Computed values

| formula | symmetry | case | functional | result | experiment |
|---|---|---|---|---|---|
| MnMoN<sub>2</sub> | #57 | - | DFT (r2SCAN) | G 126 GPa; tensile modulus 325 GPa | - |
| CaNi<sub>2</sub>Cu<sub>3</sub> | #191 | - | DFT (r2SCAN) | magnetic moment per atom 0.00 Bohr magnetons per atom | - |
| V<sub>3</sub>WAl<sub>2</sub>C<sub>2</sub> | #156 | - | DFT (r2SCAN) | G 138 GPa; tensile modulus 336 GPa | - |
| CuP<sub>2</sub> | #14 | - | DFT (r2SCAN) | BTE-calculated LTC along the a axis at 300 K using r2SCAN 3.16 W m-1 K-1; κ<sub>lat</sub>,b (300 K, BTE, r2SCAN) 2.64 W m-1 K-1; c-axis phonon thermal conductivity κ<sub>ph</sub> at T = 300 K (Boltzmann transport equation, r²SCAN meta-GGA) 3.02 W m-1 K-1; phonon mean free path at 50% cumulative lattice thermal conductivity at 300 K (BTE, r2SCAN) 54.8 nm; average lattice thermal conductivity κ<sub>L</sub> at 300 K without isotope scattering (Boltzmann transport equation, r2SCAN) 2.84 W m-1 K-1; τ<sub>4ph</sub>⁻¹/τ<sub>tot</sub>⁻¹ for heat-carrying modes (r2SCAN-BTE, T = 300 K) 22.7 % | thermal conductivity = 4.66 W/(m K) (single crystal, in the basal plane, 300 K, less the electrons' part, steady-state comparative method) |
| Gd<sub>2</sub>ICl<sub>5</sub> | #6 | (10-2) slab | DFT (r2SCAN) | surface energy per unit area 0.09 J m-2 | - |
| LiCd<sub>2</sub>InTe<sub>4</sub> | #121 | - | hybrid DFT (HSE06) | calculated energy band gap 2.00 eV | - |
| LiGaPo<sub>2</sub> | #122 | (110) slab | r2SCAN+rVV10 | ionization potential (IP) 5.40 eV | - |
| HfNb<sub>2</sub>C<sub>2</sub> | #166 | spin-orbit: if heavy | the bands' velocities (r2SCAN, with PBEsol's spin-orbit correction) | intraband plasma energy at the r2SCAN level 3.61 eV | - |